DFT results

Si2GeO6 [C222] by r2SCAN -> lattice constant a 5.119 Å, lattice constant b 9.024 Å, lattice constant c 5.658 Å, density 2.856 g/cm³, mean distance to the nearest neighbour 1.623 Å
orthorhombic OsB2 [Pmmn] by r2SCAN -> lattice constant a 2.881 Å, lattice constant b 4.693 Å, lattice constant c 4.080 Å, density 12.75 g/cm³, mean distance to the nearest neighbour 1.939 Å; vs observed: a = 4.684, b = 2.871, c = 4.075 Å (on the paper's own axes), density 12.83 g/cm³ (orthorhombic, theoretical density from lattice)